Simulation summary

| Formula | Space group | Case | Functional | Remark | Result | measured |
|---|---|---|---|---|---|---|
| β-potassium bismuth sulfide | - | (11-20) facet, 4.2 Å thick layer | HSE06@PBE | - | calculated band gap 3.10 eV | bulk KBiS2 (R-3m): band gap = 1.55 eV (powder, diffuse reflectance) |
| ilmenite-type ZnSnO3 | R-3 | - | SevenNet-0 (machine-learned potential) | - | formation energy from the elements -1.55 eV per atom | - |
| LaYN2 | P4/mmm | - | DFT-PBEsol | doubtful: it includes the strain energy of another functional's geometry | energy relative to the composition-weighted average of LaN and YN in their Fm-3m forms 86.23 meV atom⁻¹ | - |
| chalcopyrite copper gallium telluride | I-42d, tetragonal | - | DFT (r2SCAN) | doubtful: it includes the strain energy of another functional's geometry | formation energy from the elements -0.36 eV per atom | formation enthalpy = -168.2 kJ/mol |
| SrPbHf2O6 | I-42m, tetragonal | (100) facet, 5.7 Å thick layer | WC | doubtful: it includes the strain energy of another functional's geometry | surface energy σ 1.14 J m⁻² | - |
| ordered Cd0.25Hg0.75I2 | Pmm2, orthorhombic | - | GLLB-SC | - | calculated band gap 2.20 eV | - |
| Ga2PSb | P-4m2 | neutral Li interstitial, 32-atom cell, from the pure elements | SevenNet-0 (machine-learned potential) | - | formation energy -0.57 eV | - |
| ordered BeSe0.25S0.75 | P-43m, cubic | - | DFT-PBE | - | density 2.874 g/cm^3; average nearest-neighbor distance ⟨d_NN⟩ 2.139 angstrom; length of lattice vector a 4.960 angstrom; average distance from Se to its 4 nearest neighbors 2.206 angstrom; average distance from S to its 4 nearest neighbors 2.129 angstrom | - |
| InGaSb2 | Pmn21 | (100) surface, 8.9 Å film | DFT (r2SCAN) | - | electron affinity 3.89 eV | - |
| ordered Hf0.5Ti0.5Si | Cm, monoclinic | substitutional germanium on the silicon site (site 5 of 6), 12.5% Ge doping | DFT-PBE | - | near-Fermi-level density of states (DOS, window half-width ≈ 0.4 eV) 0.349 states/eV per atom | - |
| In2Ga3AlSb2As4 | Cm, monoclinic | - | PBE+D3(BJ) | - | average volume per atom 26.8 Å3/atom | - |
| HfMoN2 | P-6m2, hexagonal | (11-20) facet, 5.4 Å thick layer | DFT (r2SCAN) | - | electron work function 3.49 eV | - |